Task: estimate the AM05 result for TaAs2 (I4/mmm).
Answer: density of states within about 0.2 eV of the Fermi energy 0.455 states/eV per atom and average electron speed at the Fermi level 8.861 10⁵ m/s

Task: estimate the GGA-PBEsol result for fcc Co.
Answer: density of states within about 0.2 eV of the Fermi energy 1.144 states/eV per atom, average electron speed at the Fermi level 3.740 10⁵ m/s, DOS spin polarization near EF -73.56 %, G_Hill 115.6 GPa, E_Hill 298.9 GPa and C11 332.0 GPa
In experiments on it, the Young's modulus is 199.7 GPa (β (fcc), 298 K) and the C11 is 225 GPa (298 K). In experiments on Co (P63/mmc), the shear modulus is 76.532 GPa.

Q: What does RPBE give for MnCu3 (Pmmm, no. 47) (cell parameters taken from Cu3Zn)?
A: The density of states within about 0.2 eV of the Fermi energy is 0.542 states/eV per atom, the average electron speed at the Fermi level is 4.767 10⁵ m/s, the DOS spin polarization near EF is -47.70 % and the highest spin magnetic moment among all atomic sites is 3.400 μB.

Q: What does GGA-PBE give for Ru2TaTi (P4/mmm, no. 123)?
A: The density of states within about 0.2 eV of the Fermi energy is 0.775 states/eV per atom and the average electron speed at the Fermi level is 3.440 10⁵ m/s.

Task: estimate the r²SCAN result for NbP (P-6m2, no. 187) (-0.75% (10-10) biaxial strain).
Answer: density of states within about 0.2 eV of the Fermi energy 0.247 states/eV per atom, average electron speed at the Fermi level 3.415 10⁵ m/s, energy relative to the unstrained structure 2.334 meV atom⁻¹ and mean in-plane stress (negative in compression) -2.882 GPa

Task: estimate the WC result for GaNi6Si (P4/mmm, no. 123) (+1% uniaxial strain parallel to [110]).
Answer: density of states within about 0.2 eV of the Fermi energy 0.924 states/eV per atom

Q: What does GGA-PBE give for Mg3Au (P63/mmc)?
A: The density of states within about 0.2 eV of the Fermi energy is 0.309 states/eV per atom.

Q: What does GGA-PBE give for PbGePBi (R3m, no. 160)?
A: The density of states within about 0.2 eV of the Fermi energy is 0.391 states/eV per atom and the average electron speed at the Fermi level is 6.841 10⁵ m/s.

Q: What does DFT-LDA give for Co3PdTe4 (P2/m) (-3.6% biaxial strain in the (100) plane, other dimensions held) (remark: doubtful)?
A: The density of states within about 0.2 eV of the Fermi energy is 0.889 states/eV per atom.

Q: What does RPBE give for Sb2TiFeO6 (Pmm2, no. 25) (remark: not the ground state)?
A: The density of states within about 0.2 eV of the Fermi energy is 0.168 states/eV per atom, the DOS spin polarization near EF is -84.25 % and the highest spin magnetic moment among all atomic sites is 3.413 μB.

Q: What does DFT-LDA give for AlAg (P-6m2, no. 187) (+0.8% (0001) biaxial strain)?
A: The density of states within about 0.2 eV of the Fermi energy is 0.245 states/eV per atom, the average electron speed at the Fermi level is 9.680 10⁵ m/s, the energy relative to the unstrained structure is 0.986 meV atom⁻¹ and the mean in-plane stress (negative in compression) is 1.078 GPa.

Task: estimate the GGA-PBE result for a nanosheet of NbHfSe4 (cell parameters taken from HfVSe4).
Answer: density of states within about 0.2 eV of the Fermi energy 0.411 states/eV per atom

Q: What does GGA-PBE give for Al3Cu2Ni (P-3m1, no. 164)?
A: The density of states within about 0.2 eV of the Fermi energy is 0.210 states/eV per atom, the G_Hill is 51.07 GPa, the E_Hill is 135.9 GPa, the C11 is 238.2 GPa, the C12 is 94.72 GPa and the C13 is 68.74 GPa.

Task: estimate the optB88-vdW result for PtIrW2 (Pmm2, no. 25) (-1.5% (100) biaxial strain).
Answer: density of states within about 0.2 eV of the Fermi energy 0.535 states/eV per atom, average electron speed at the Fermi level 4.970 10⁵ m/s, energy relative to the unstrained structure 13.78 meV atom⁻¹ and mean in-plane stress (negative in compression) -9.960 GPa

Task: estimate the GGA-PBEsol result for Pb (Im-3m).
Answer: density of states within about 0.2 eV of the Fermi energy 0.576 states/eV per atom and average electron speed at the Fermi level 13.47 10⁵ m/s

Task: estimate the GGA-PBE result for IrO2 (P42/mnm, no. 136) (-3% (001) biaxial strain).
Answer: density of states within about 0.2 eV of the Fermi energy 0.474 states/eV per atom, energy relative to the unstrained structure 29.95 meV atom⁻¹ and mean in-plane stress (negative in compression) -15.06 GPa

Task: estimate the RPBE result for PdBi (P63/mmc, no. 194) (+2.4% strain along the [1-100] axis, no transverse cell relaxation).
Answer: density of states within about 0.2 eV of the Fermi energy 0.499 states/eV per atom and average electron speed at the Fermi level 8.312 10⁵ m/s

Q: What does GGA-PBEsol give for PtLi2 (P6/mmm, no. 191) (remark: doubtful)?
A: The density of states within about 0.2 eV of the Fermi energy is 0.235 states/eV per atom.

Q: What does optB88-vdW give for hcp Al (P63/mmc)?
A: The density of states within about 0.2 eV of the Fermi energy is 0.433 states/eV per atom and the average electron speed at the Fermi level is 14.91 10⁵ m/s.

Task: estimate the r²SCAN result for KCu4Se3 (P4/mmm).
Answer: density of states within about 0.2 eV of the Fermi energy 0.384 states/eV per atom

Task: estimate the GGA-PBE result for Pt4GeSi3 (Pm, no. 6) (+1.6% uniaxial strain parallel to [010]).
Answer: density of states within about 0.2 eV of the Fermi energy 0.245 states/eV per atom, energy relative to the unstrained structure 1.575 meV atom⁻¹ and uniaxial stress (+ tensile, − compressive) 1.946 GPa

Task: estimate the GGA-PBEsol result for InAl3La2 (Pmm2, no. 25) (+2% (001) biaxial strain, out-of-plane dimension fixed).
Answer: density of states within about 0.2 eV of the Fermi energy 0.563 states/eV per atom, energy relative to the unstrained structure 9.087 meV atom⁻¹ and mean in-plane stress (negative in compression) 2.858 GPa

Task: estimate the MS2 result for a nanosheet of TaBiSe4 (in-plane uniaxial ε = -1%, ⊥ shortest lattice translation).
Answer: density of states within about 0.2 eV of the Fermi energy 0.304 states/eV per atom

Task: estimate the GGA-PBE result for Sn (Ia-3).
Answer: density of states within about 0.2 eV of the Fermi energy 0.278 states/eV per atom and total energy with respect to the diamond structure 81.91 meV atom⁻¹